* monoclinic CaV₂O₆ (calcium metavanadate) (space group C2/m): AM05 volume 14.2 Å³ per atom
* orthorhombic ZnIr₃ (space group Cmmm): mBEEF volume 13.6 Å³ per atom
* B20 cobalt monosilicide (space group P2₁3): GFN1-xTB (tight binding) volume 11.5 Å³ per atom
* trigonal ZrTiY (space group P3m1): r²SCAN volume 23.8 Å³ per atom
* tetragonal Bi₂SnAu₃ (space group I4/mmm): HSE volume 24.8 Å³ per atom
* Cd5S4Se (space group I-4): DFT-LDA volume 25.0 Å³ per atom
* tetragonal Sn₃CuBa (space group I4mm): HSE volume 27.0 Å³ per atom
* M-yttrium niobate: GGA-PBEsol volume 12.1 Å³ per atom [experimental value: volume = 12.22 Å³/atom (diffraction)]